Simulation summary

Crystal	Symmetry	Functional	Result	observed
LiI	P-3m1	r2SCAN+rVV10	density 3.47 g cm⁻³; E_coh 2.88 eV/atom	LiI (Fm-3m): density 4.08 g/cm³ (theoretical density), cohesive energy 128.5 kcal/mol, or 2.786 eV per atom
LuCrO4	I4_1/amd	r2SCAN+U	largest site-resolved magnetic moment 0.81 μB; saturation magnetisation μ_0M_s 0.15 T; magnetic energy difference ΔE = E_other − EFM (lowest-energy other order) 6 meV per magnetic atom	-
ScW2O6	Pc	r2SCAN+U	E_form -2.59 eV/atom	-
Lu2MgGeO6	P2_1/c	DFT-PBE	net magnetization 0.00 μB/atom	-
KCo4InAs4	P4/mmm	DFT-r2SCAN	net magnetization 0.00 μB/atom	-
BaCuTeF	P4/nmm	r2SCAN+rVV10	density 6.40 g cm⁻³; energy relative to competing phases -30 meV atom⁻¹; E_coh 4.60 eV/atom	-
Cs5AuSeI2	P4/nmm	r2SCAN+rVV10	E_form -1.27 eV/atom	-
V2F7	Pna21	r2SCAN+U+rVV10	density 3.19 g cm⁻³; energy relative to competing phases 20 meV atom⁻¹	-
SrCo2P2	I4/mmm	DFT-PBEsol	volume 15.9 Å³/atom	volume 16.71 Å³/atom (diffraction)
LaFe5O12	P-31m	DFT-r2SCAN	density 5.37 g cm⁻³; energy relative to competing phases 14 meV atom⁻¹	-
Co7Mn2Se8	I-4m2	DFT-r2SCAN	net magnetization 0.53 μB/atom	-
Co3MnO4	R-3m	r2SCAN+U	computed direct band gap 2.58 eV	-
Cu2ZrCl6	R-3	DFT-r2SCAN	E_form -1.42 eV/atom	-
cubic Laves phase NdIr2	-	DFT-PBE	density 15.43 g cm⁻³; electronic DOS g(EF) 0.47 per eV per atom	-
chalcopyrite CuAlS2	I-42d	DFT-r2SCAN	E_form -0.98 eV/atom	-
CuO	P42/mmc	DFT-r2SCAN	volume 10.8 Å³/atom	CuO (C2/c): volume 10.13 Å³/atom (diffraction)
Ag3Bi2Te3I3	P31m	DFT-HSE06	computed direct band gap 2.10 eV	-
Ag2O	P-3m1	DFT-PBE	density 8.72 g cm⁻³; energy relative to competing phases 151 meV atom⁻¹; E_coh 2.66 eV/atom; electronic DOS g(EF) 0.76 per eV per atom	Ag2O (Pn-3m): cohesive energy 2.92 eV per atom (heats of formation); Ag2O (cubic, Pn-3m): density 7.2 g/cm³ (298 K)
AuIn2	R-3m	DFT-r2SCAN	density 9.64 g cm⁻³; E_coh 2.95 eV/atom; electronic DOS g(EF) 0.292 per eV per atom	AuIn2 (Fm-3m): density 10.3 g/cm³
LiIr	P-6m2	DFT-PBE	E_form -0.24 eV/atom	-
Tl2MoO4	R3	r2SCANh	E_form -1.59 eV/atom	-
Na2NbSbO6	R3	DFT-r2SCAN	E_form -2.22 eV/atom	-
CsTaF6	Fm-3m	DFT-HSE06	computed bandgap energy 8.82 eV	-
LiNiF4	P-421m	DFT-HSE06	volume 10.5 Å³/atom	-